MnAl in Pm-3m, No. 221, collinear uudd ordering by DFT (LDA) => magnetic moment per atom 0.00 Bohr magnetons per atom
Li2RaTiSe4 in I-42m, No. 121 by DFT-PBEsol => single-crystal elastic constant C13 23.04 GPa, single-crystal elastic constant C33 49.94 GPa, single-crystal elastic constant C44 10.62 GPa, ν_VRH 0.331, longitudinal sound speed in the polycrystalline material 3.338 km/s, vt (polycrystal) 1.679 km/s
Cs2RbKCd4Sb4 in C2/m, No. 12, at a pressure of 2 GPa by DFT-PBEsol => computed energy gap 0.30 eV
ZrWS3Se in Pm, No. 6, +4.5% [001] uniaxial strain, lateral dimensions fixed by r2SCAN+rVV10 => electronic DOS in a window of about ±0.2 eV centered on the Fermi energy 0.630 states/eV per atom, E_strain 18.67 meV per atom, applied uniaxial stress (σ > 0 for tension) 6.152 GPa
In4N3P in Cm, No. 8, +0.8% (001) biaxial strain by DFT-r2SCAN => cell parameter a 12.11 angstrom, b-axis lattice constant 7.446 angstrom, lattice parameter c 8.786 angstrom, calculated density 6.140 g/cm³, average nearest-neighbor distance 2.225 angstrom, shortest P–neighbor distance in the first coordination shell 2.444 angstrom
GaAlNBi in P3m1, No. 156 by DFT-HSE06 => computed energy gap 0.00 eV
YCuS2 in C2/m by DFT-r2SCAN => volume per atom 20.5 Å3/atom; vs measured: YCuS2 (Pnma): volume = 21.06 Å³/atom (diffraction)
In5Al3N4As4 in R3m, on the lattice of Ga5Al3N4As4 by DFT-PBEsol => electronic DOS in a window of about ±0.4 eV centered on the Fermi energy 0.113 states/eV per atom
Sr3RuO6 in C2/m, No. 12, ε_[100] = -1%, uniaxial by DFT-PBEsol => volume per atom 14.4 Å3/atom
SrMg2Hg6 in Immm, No. 71, +3.6% (001) biaxial strain by DFT-PBEsol (remark: doubtful) => E_strain 8.503 meV per atom
Ti2TaVN2 in P4mm, No. 99, -1.5% (100) biaxial strain by r2SCAN+rVV10 => electronic DOS in a window of about ±0.2 eV centered on the Fermi energy 0.439 states/eV per atom, E_strain 7.170 meV per atom, mean in-plane stress σ∥ (positive = tensile) -6.575 GPa
C4O2S4 in P21/c, No. 14 by rVV10 => formation energy per atom -0.26 eV per atom
Ta6CN5 in Amm2, No. 38 by DFT-HSE06 => electronic DOS in a window of about ±0.4 eV centered on the Fermi energy 0.109 states/eV per atom
CsRbLi2GeO4 in P-1, on the lattice of CsRbLi2SiO4 by DFT-HSE06 => computed Eg (direct) 5.859 eV
C20H20F6O4PS12 in P-1, No. 2, at a pressure of 6 GPa by vdW-DF2 => volume per atom 10.2 Å3/atom; vs measured: C20H20F6O4PS12 (P-1) at ambient pressure: volume = 12.20 Å³/atom (293 K, diffraction)
2H-SrNiO3 by DD-RSH-CAM => computed Eg (direct) 4.384 eV
Rb2Cu6SnGe in R3m by r2SCAN-L => computed energy gap 0.00 eV
C6H16Al2Cl4N2 in P-1 by rev-vdW-DF2 => harmonic mean of the directional hole effective masses 2.689 m0
Ba3Mg2Cu2Bi4 in P-3m1, No. 164, -1% (0001) biaxial strain by DFT-r2SCAN => εzz (z normal to the (0001) plane) 0.670 %
W2Ni in I4/mcm, No. 140 by PET-OMat-S (machine-learned potential) => K0 274 GPa
MgZn3Se2Te2 in Cmm2, No. 35 by mBJ => optical absorption threshold at 10 per micron 3.538 eV, 589 nm reflectivity 19.36 %, RI at 589 nm 2.572, RI at 193 nm 2.118, extinction coefficient k at 193 nm 2.124
Mg6SeS2Te3 in P31m, No. 157 by r2SCAN0 => computed energy gap 3.46 eV
Sn2WMoS8 in P3m1, No. 156, ε_[1-100] = -0.5%, uniaxial by MACE-MPA-0+D3(BJ) (machine-learned potential) (remark: doubtful) => E_strain 0.252 meV per atom, applied uniaxial stress (σ > 0 for tension) -0.797 GPa
C8H28F6N2O4V2 in P-1, No. 2, at a pressure of 0.5 GPa by r2SCAN+D3(BJ) (remark: without LO-TO splitting) => highest-frequency Γ mode without LO–TO splitting 3349 cm-1
Re3Ru in Imm2, -1.2% uniaxial strain along [001] by DFT-r2SCAN => volume per atom 14.3 Å3/atom
MnHgCl2 in C2/m, No. 12 by DFT-PBEsol => volume per atom 25.5 Å3/atom
Sr2MgH6 in P-3m1, No. 164, ε_[11-20] = -1%, uniaxial by DFT-PBEsol => volume per atom 11.6 Å3/atom
MoSn2S2Se4 in P3m1, at 6 GPa by r2SCAN+rVV10 => electronic DOS in a window of about ±0.2 eV centered on the Fermi energy 0.146 states/eV per atom
NpBr3 in P63/m, No. 176, +0.8% (0001) biaxial strain by HSE03 => magnetic moment per atom 1.00 Bohr magnetons per atom
AuGa4Sb in R-3m, No. 166, constrained to the AuSn4Sb lattice by DFT-HSE06 => electronic DOS in a window of about ±0.2 eV centered on the Fermi energy 0.432 states/eV per atom
GaGeTe3 in P-31m by DFT-r2SCAN (remark: doubtful: it includes the strain energy of another functional's geometry) => formation energy per atom -0.16 eV per atom
C6H8N8O8 in C2/m, No. 12, at a pressure of 3 GPa by HSE06+D3(BJ) => volume per atom 8.6 Å3/atom; vs measured: C6H8N8O8 (C2/m) at ambient pressure: volume = 9.69 Å³/atom (294 K, diffraction)